DFT results

TiPd2Zn (space group I4/mmm) by r2SCAN meta-GGA → atomic volume 14.5 Å^3/atom
Au2GeSb (space group R-3m) by PET-OMAD-S (machine-learned potential) (remark: doubtful: it relaxed to a cell whose proportions differ from the given one's by over 8%; without LO-TO splitting) → highest Γ-point phonon frequency 148 1/cm
Ti2MoRu (space group Fm-3m) by vdW-DF-C09 → atomic volume 14.7 Å^3/atom
GaAlInB2N5 (space group Cm) by r2SCAN meta-GGA → formation energy from the elements -0.63 eV per atom
BaCaZnIn (space group F-43m) by r2SCAN+rVV10 → DOS near E_F (about ±0.2 eV) 0.665 states/eV per atom, average Fermi velocity 5.019 10⁵ m/s
SrBaO4 (space group C2), on the lattice of SrCaO4 by GGA-PBEsol (remark: doubtful: this method may have relaxed the cell to another structure than the given one) → calculated bandgap energy 3.15 eV
LaIr2Zn2B (space group P4/mmm) by r2SCAN meta-GGA → formation energy from the elements -0.62 eV per atom
La2YScO6 (space group P-6m2) by r2SCAN meta-GGA → calculated bandgap energy 2.08 eV
η-Ti3N2 (space group R-3m), at 5 GPa by GGA-PBEsol → lowest q = 0 optical phonon frequency ν_opt (minus sign if imaginary) 139.9 1/cm
ScNb2Al (space group P4/mmm) by GGA-PBEsol (remark: doubtful) → average Fermi velocity 2.655 10⁵ m/s
Ba4CuAuO4Cl2 (space group C2/m) by LDA+U → atomic volume 23.7 Å^3/atom
BaSe3 (space group P-421m) by DFT-LDA → atomic volume 26.0 Å^3/atom; vs measured: volume = 28.15 Å³/atom (diffraction)
B4PBiSb2 (space group R3m) by GGA-PBEsol → atomic volume 16.8 Å^3/atom
La2Ni3Ge (space group P-6m2), +1% biaxial strain in the (0001) plane by GGA-PBEsol (remark: without LO-TO splitting) → highest Γ-point phonon frequency 237 1/cm
CsKBr2 (space group R-3m), at 3 GPa by r2SCAN meta-GGA → calculated bandgap energy 5.29 eV
HfZr2S4Se2 (space group Cm) by rVV10 (remark: doubtful) → conduction-band effective mass 0.63 m0
HfO2 (space group P42/nmc) by HSE06 hybrid DFT → atomic volume 10.9 Å^3/atom; vs measured: HfO2 (P21/c): volume = 11.53 Å³/atom (diffraction)
CsAu2RhCl6 (space group R-3), at 6 GPa by SevenNet-0 (machine-learned potential) → atomic volume 23.4 Å^3/atom
BaAgSn (space group P63/mmc) by HSE06 hybrid DFT → calculated bandgap energy 0.00 eV
Ag4Br2I3Cl3 (space group Cm) by rVV10 → DOS near E_F (about ±0.4 eV) 0.675 states/eV per atom, Hill shear modulus 7.05 GPa, E_VRH 19.13 GPa, highest Γ-point phonon frequency of the simulation cell 218.4 1/cm, energy relative to the composition-weighted average of Ag2BrCl3 and Ag2BrI3 in their Pm forms -4.818 meV atom⁻¹, Poisson's ratio (Voigt–Reuss–Hill average) 0.358
InAl4AsPSb3 (space group Cm) by revTPSS → conduction-band effective mass 0.32 m0
ZrTaCoSi2 (space group F222) by GGA-PBEsol → magnetization M 0.31 μB/atom
HfSnS4 (space group P-3m1), 1 + 1 superlattice by rVV10 → lattice thermal conductivity perpendicular to the c axis at 300 K 11.29 W m-1 K-1
IrAl2 (space group Immm) by HSE06 hybrid DFT (remark: without LO-TO splitting) → highest Γ-point phonon frequency 457 1/cm
Sr2RuZnO6 (space group I4/m) by optB86b-vdW (remark: doubtful: it includes the strain energy of another functional's geometry) → formation energy from the elements -2.10 eV per atom
CaMn2As2 (space group P-3m1), +3% biaxial strain in the (0001) plane, other dimensions held by GGA-PBEsol (remark: not the ground state; without LO-TO splitting) → highest Γ-point phonon frequency 277 1/cm
Fe6Ni3SiGe2 (space group Imm2) by rev-vdW-DF2 → magnetization M 1.19 μB/atom
NaAsS2 (space group C2/c) by PET-MAD-S 1.6 (machine-learned potential) (remark: without LO-TO splitting) → highest Γ-point phonon frequency 361 1/cm
Ca4TiSiO8 (space group Cmmm) by MACE-MPA-0 (machine-learned potential) → formation energy from the elements -3.15 eV per atom
ZrPdAuSn (space group F-43m), on the lattice of ZrPdCuSn by r2SCAN meta-GGA → DOS near E_F (about ±0.2 eV) 0.315 states/eV per atom
ScSbS (space group P4/nmm) by HSE06 hybrid DFT → calculated bandgap energy 0.00 eV
CaMg5La4 (space group P2/m) by HSE06 hybrid DFT → DOS near E_F (about ±0.4 eV) 0.775 states/eV per atom